ZrTe (zirconium monotelluride) [No. 225]; HSE06; heat of formation -0.6 eV per atom
Lu4SnSiS2 [I-4m2]; SevenNet-0 (machine-learned potential) (remark: without LO-TO splitting); highest Γ-point phonon frequency 277 cm-1
Mg2Ga [P-62c]; PBEsol; volume 20 Å3/atom [observed: volume = 20.15 Å³/atom (diffraction)]
strontium yttrium selenide (SrY2Se4) [No. 10]; PET-OMAD-S (machine-learned potential); volume 29 Å3/atom
cesium cobalt hydride (Cs2CoH4) [No. 139]; PBEsol; crystal density 3.452 g/cm^3; mean nearest-neighbour distance 1.995 angstrom; a-axis lattice constant 6.264 angstrom; unit-cell edge length c 8.063 angstrom; avg. NN distance at the Co site (4 neighbors) 1.568 angstrom
Cr-Co compound CrCo2 [No. 63], -2% (001) biaxial strain; r2SCAN-L; average DOS within approximately ±0.2 eV of the Fermi level 1.125 states/eV per atom
B1 S1 Sb1 [No. 166]; rVV10; compression modulus 52 GPa
Co-Ag-Al compound CoAg6Al [No. 123], lattice fixed to that of CoPt6Al; r²SCAN; largest atomic spin magnetic moment 1.957 μ_B
P4SO6 [P21/c], at 2 GPa; rVV10; volume 15 Å3/atom
CdS2O7 (cadmium pyrosulfate) [No. 2]; vdW-DF2 (remark: doubtful: it includes the strain energy of another functional's geometry); heat of formation -1.3 eV per atom
Au-Bi compound Au3Bi [No. 139]; r²SCAN (remark: doubtful: the cell is unstable against strain in DFT); second-order elastic constant C11 107.2 GPa; second-order elastic constant C12 119.3 GPa; second-order elastic constant C13 100.2 GPa; second-order elastic constant C33 126.3 GPa; second-order elastic constant C44 -15.27 GPa
CmSe2 [No. 225]; PBEsol; volume 26 Å3/atom
RbLiMoO4 [P31c]; HSE06 (remark: doubtful); mh* (harmonic average over directions) 3.781 m_e
C5 Si1 Ta4 [No. 160]; r2SCAN+rVV10; volume 13 Å3/atom
trigonal iron thiogallate, antiferromagnetic order between adjacent (10-10) planes; LDA; average DOS within approximately ±0.4 eV of the Fermi level 0.553 states/eV per atom; largest atomic spin magnetic moment 2.927 μ_B
As1 Bi1 Ga4 P1 Sb1 [No. 6]; mBJ (remark: doubtful: the gap is so narrow that the bands may be inverted); mh* (harmonic average over directions) 0.058 m_e
In5 N2 Sb3 [No. 44], lattice fixed to that of In5N2As3; r²SCAN; mean nearest-neighbour distance 2.355 angstrom; avg. NN distance at the Sb site (4 neighbors) 2.707 angstrom
Ag2 As1 F5 O1 [No. 44], -2% (001) biaxial strain; r²SCAN; volume 17 Å3/atom
Co-Cd compound CoCd [No. 191], 120° spin structure; PBEsol; net magnetic moment μ 0.0 μB per atom
Nb1 Pt2 S1 Se5 [No. 156]; GFN1-xTB (tight binding); average DOS within approximately ±0.2 eV of the Fermi level 0.949 states/eV per atom
Ti-Mo-Ni compound Ti2MoNi [No. 123], lattice fixed to that of Ti2MoPd; r²SCAN; second-order elastic constant C44 29.00 GPa; polycrystalline Poisson's ratio ν (Hill average) 0.362; longitudinal sound speed in the polycrystalline material 5.178 km s⁻¹; transverse sound velocity vt of the polycrystalline aggregate 2.409 km s⁻¹; elastic-constant Debye temperature TD 323.0 K
GdGa2Sb [P4/mmm]; r²SCAN; volume 22 Å3/atom
Fe-Pt-Ni compound FePt2Ni [No. 10]; SCAN+rVV10; heat of formation -0.3 eV per atom
YC (yttrium monocarbide) [No. 63]; WC; average DOS within approximately ±0.2 eV of the Fermi level 0.440 states/eV per atom; average vF 4.768 10⁵ m/s